PdPt [P4/mmm], in the PtAu lattice | PET-OMAD-S (machine-learned potential) | bulk modulus B: 163 GPa
Ba₂O₆RuTa [Fm3̄m] | hybrid DFT (HSE06) | largest single-site spin moment (m_max): 0.639 μB
ScInGaN3 [P3m1] | DFT (PBEsol) | Debye temperature ΘD from the average sound velocity: 584.8 K
Hf₃N₄Zr [Cmmm], under biaxial strain of -1.5% in the (001) plane | DFT (PBEsol) | mean atomic volume: 11.2 Å3/atom
SnSiO4 [I41md] | rigid-ion Morse (force field) (remark: without LO-TO splitting) | highest Γ-point phonon frequency: 994 cm-1
NbO₆Pb₂Ti [P4/mmm], (110) biaxial strain, ε∥ = +3.6%, ε⊥ = 0 | DFT-LDA | average distance from each atom to its closest neighbor: 2.164 Å | d_min(Ti–first shell): 2.013 Å | maximum distance from Ti to its first-shell neighbors: 2.037 Å
wurtzite GaAs [P63mc] | DFT (PBEsol) | Debye temperature ΘD from the average sound velocity: 331.6 K [experiment: GaAs (F-43m): Debye temperature = 344 K (0 K)]
Mo₇W [P2/m], (100) biaxial strain, ε∥ = +1.6%, ε⊥ = 0 | DFT (PBE) | average DOS within approximately ±0.2 eV of the Fermi level: 0.647 states/eV per atom | mean biaxial stress (tension positive): 8.897 GPa
Mn₂SeTe [P3m1], magnetic moments reversed on every other (112̄0) plane | DFT (PBEsol) | largest single-site spin moment (m_max): 3.950 μB | energy referenced to the solution from a ferromagnetic initial guess: -258.4 meV per Mn atom
Au₂Ge₂Te₅ [P3̄m1], -0.8% [11̄00] uniaxial strain | rev-vdW-DF2 | a-axis lattice constant: 4.171 Å | c lattice constant: 15.25 Å | volumetric mass density: 8.462 g/cm3 | average distance from each atom to its closest neighbor: 2.887 Å | d_min(Te–first shell): 2.830 Å | maximum distance from Te to its first-shell neighbors: 3.213 Å
HfO₈Ti₂V [Cmm2] | PET-OMat-S (machine-learned potential) | softest optical mode frequency at q = 0 (negative if unstable): -77.82 cm-1
rutile HfO2 [P42/mnm] | DFT (PBE) | ΔE relative to Pca21: -5.24 meV/atom
CdTe₄Zn₃ [Amm2] | DFT (PBEsol) | hole effective mass (harmonic mean over directions): 0.174 m_e
Ag₂GeMnO₄ [Pc] | DFT (r2SCAN) | largest single-site spin moment (m_max): 4.470 μB
O₈PbSi₂Sn [Pmmm] | MACE-MPA-0 (machine-learned potential) | mean atomic volume: 10.7 Å3/atom
InN₂Sc [Amm2] | DFT (r2SCAN) | mean atomic volume: 12.1 Å3/atom
CuCd4As3 [P-6m2], at 2 GPa | revPBE | mean atomic volume: 22.7 Å3/atom
In₂N₅Sc₃ [I4/mmm] | PBEsol0 (remark: doubtful: the step to a band edge, which was taken from another method's bands, may not hold here) | calculated Eg^dir: 2.007 eV
CsCl-type CsI [Pm3̄m], under biaxial strain of -3.6% in the (110) plane | DFT (PBE) | softest optical mode frequency at q = 0 (negative if unstable): 42.25 cm-1 | average electronic part of the relative permittivity: 3.296 | zero-frequency electronic refractive index (directional average): 1.815 [experiment: unstrained CsI (Pm-3m): electronic permittivity = 3.09 (298 K), refractive index = 1.8 (298 K, Tl-activated)]
BaO₆Sn₃Sr₂ [C2] | DFT-LDA | average nearest-neighbor distance at the 4-coordinate Sn site: 2.132 Å
wurtzite AlAs [P6₃mc], under biaxial strain of -3% in the (0001) plane | DFT (PBEsol) | E_strained − E_unstrained: 21.98 meV/atom | mean biaxial stress (tension positive): -5.266 GPa
TiNb [Cmmm], +3% biaxial strain in the (010) plane | DFT (PBE) | a-axis lattice constant: 3.360 Å | lattice parameter b: 4.466 Å | c lattice constant: 4.781 Å | volumetric mass density: 6.518 g/cm3 | average distance from each atom to its closest neighbor: 2.794 Å | d_min(Ti–first shell): 2.794 Å
S₂V, ultrathin sheet | BLYP | ionization energy: 5.66 eV
SnSSe, sheet | DFT (PBEsol) (remark: doubtful) | electron affinity: 5.10 eV
Eu3FeO [Pm-3m], -1% biaxial strain in the (110) plane | DFT (PBE) | mean atomic volume: 23.8 Å3/atom
alpha-Li₃N | DFT (PBEsol) | mean atomic volume: 10.8 Å3/atom [experiment: volume = 11.36 Å³/atom (diffraction)]
Bi₃GeSbTe₇ [P3m1] | PBE0@PBE (remark: doubtful: the step to a band edge, which was taken from another method's bands, may not hold here) | calculated Eg^dir: 1.013 eV
O₆SnTi₂ [C2] | DFT (r2SCAN) | d_min(O–first shell): 1.807 Å | maximum distance from O to its first-shell neighbors: 1.944 Å
wurtzite InP [P6₃mc], under biaxial strain of -2% in the (0001) plane | PET-OMAD-S+D3(BJ) (machine-learned potential) | E_strained − E_unstrained: 8.835 meV/atom | mean biaxial stress (tension positive): -2.918 GPa
HfS₃SeV, ultrathin sheet | DFT-LDA | average distance from each atom to its closest neighbor: 2.394 Å | separation of the outermost nuclei along the surface normal: 3.062 Å | a-axis lattice constant: 3.360 Å | lattice parameter b: 5.847 Å | average nearest-neighbor distance at the 6-coordinate V site: 2.398 Å
TaMoSe2Te2 [P-6m2], -2.4% uniaxial strain along [1-100] | optB88-vdW | average DOS within approximately ±0.2 eV of the Fermi level: 0.575 states/eV per atom | E_strained − E_unstrained: 5.541 meV/atom | longitudinal stress in uniaxial tension (+) or compression (−): -2.942 GPa
Ge₃Sn₅ [Cm], 75% unlike-species pairs, Cm ordering | r2SCAN+D3(BJ) | average DOS within approximately ±0.2 eV of the Fermi level: 0.036 states/eV per atom